DFT results

- LiGaO2 (Pna21): SevenNet-0 (machine-learned potential) V/N 11.2 A^3/atom; vs measured: volume 10.75 Å³/atom (diffraction)
- CdGaAlSe4 (I-4): DFT-r2SCAN density 4.767 g/cm^3, average nearest-neighbor distance ⟨dNN⟩ 2.441 Å, length of lattice vector a 5.817 Å, unit-cell parameter c 10.81 Å, ⟨dNN⟩ (Cd site, 4-fold coordination) 2.656 Å
- YSc2N3 (P-3m1): DFT-r2SCAN V/N 12.5 A^3/atom
- Pb4SeTe3 (R-3m), ε_biax = +2.4% in the (0001) plane, all other strains zero: CHGNet 0.3.0 (machine-learned potential) strain energy per atom 8.269 meV/atom, mean in-plane stress (negative in compression) 1.639 GPa
- TiCoSi (P-62m), -3% uniaxial deformation along [1-100]: DFT-PBEsol calculated E_gap 0.00 eV
- AlC (P63/mmc): PW91 calculated E_gap 0.00 eV
- ZnAl2Se4 (I-4): HSE06@PBE calculated E_gap 3.03 eV; vs measured: band gap 3.52 eV (13 K, optical energy gap)
- GaAl3O6 (R-3), ordered R-3 structure with 50% unlike-atom pairs: MACE-MPA-0 (machine-learned potential) E_f -2.87 eV atom⁻¹